Computed values

crystal; symmetry; case; theory; remark; result; experimental value
hexagonal ordered Sc0.75Ga0.25N; P-6m2, #187; -; DFT (r2SCAN); -; "density 4.192 g/cm3; average nearest-neighbor distance ⟨d_NN⟩ 2.111 angstrom; length of lattice vector a 3.655 angstrom; unit cell dimension c 8.922 angstrom; mean distance d_avg of the 4 nearest atoms from the Sc site 2.134 angstrom"; -
ScNiBi2; P4/nmm; -; hybrid DFT (HSE06); doubtful: it includes the strain energy of another functional's geometry; E_f -0.42 eV atom⁻¹; -
trigonal LaAuCdAs2; P3m1, #156; -; hybrid DFT (HSE06); doubtful; calculated band gap E_g 0.39 eV; -
CdSnCl6; R-3; -; LDA+SOC; -; calculated band gap E_g 1.76 eV; -
D022 VPt3; -; spin-unpolarized; WC; -; near-Fermi-level density of states (DOS, window half-width ≈ 0.4 eV) 0.991 states/eV per atom; -
orthorhombic Sr4Ni3As; Pmm2, #25; -; MACE-MPA-0 (machine-learned potential); -; bulk modulus B_0 30 GPa; -
In2GaP2As; Immm; at 10 GPa; PET-OMat-S (machine-learned potential); -; average volume per atom 18.5 Å^3/atom; -
87R-SiC; R3m, #160; +0.75% [1-100] uniaxial strain; Tersoff (force field); -; average volume per atom 10.4 Å^3/atom; unstrained SiC (R3m): volume = 10.36 Å³/atom (diffraction)